Calculated properties

With vdW-DF-C09, we obtain for SnTi [No. 194] (on the lattice of TiGe) a calculated band gap of 0.00 eV.
Calculations on Mg2Ge4Te2SSe3 [Cm] with PBEsol yield a calculated band gap of 0.30 eV.
Calculations on RbCsSe [No. 216] with SevenNet-0 (machine-learned potential) yield a lowest optical phonon at the zone centre (negative if imaginary) of 54.03 cm⁻¹.
With MS2, we obtain for GaNb2PbSb2 [No. 115] a density of states within about 0.2 eV of the Fermi level of 0.401 states/eV per atom.
Calculations on L12 Cu3Ag with PBEsol yield a calculated band gap of 0.00 eV.
Calculations on HgNa2SiS2Se2 [No. 42] with HSE06 yield a calculated smallest direct gap of 2.199 eV.
As measured, unstrained La4Ti3O12 (R-3) has a band gap of 3.95 eV (powder, diffuse reflectance onset). With HSE06, we obtain for La4Ti3O12 [R-3] (-1.2% biaxial strain in the (11-20) plane) a calculated smallest direct gap of 4.474 eV.
Calculations on BiAg2NaCl6 [No. 146] with PBEsol yield a bulk modulus of 31 GPa.
With LDA (VWN), we obtain for SnHgK2Se4 [No. 121] (at 2 GPa) a calculated smallest direct gap of 1.471 eV.
In the lab, unstrained MoN (hexagonal) shows a density of 9.2 g/cm³ (298 K). With r2SCAN, we obtain for molybdenum mononitride [No. 194] (-1.2% biaxial strain in the (10-10) plane) a lattice constant c of 11.26 Å, a density of 9.286 g/cm³, a mean distance to the nearest neighbour of 2.140 Å, a shortest distance from Mo to its first shell of neighbours of 2.123 Å, a longest distance from Mo to its first shell of neighbours of 2.199 Å and a strain normal to the (10-10) plane of 0.852 %.
With PBEsol, we obtain for LiNbO3-type magnesium titanate (+2% uniaxial strain along [11-20]) an energy relative to the unstrained cell of 3.063 meV/atom and a uniaxial stress, positive in tension of 4.879 GPa.
Calculations on AuNaRbSb [No. 40] with r2SCAN yield a volume of 32.6 Å³/atom.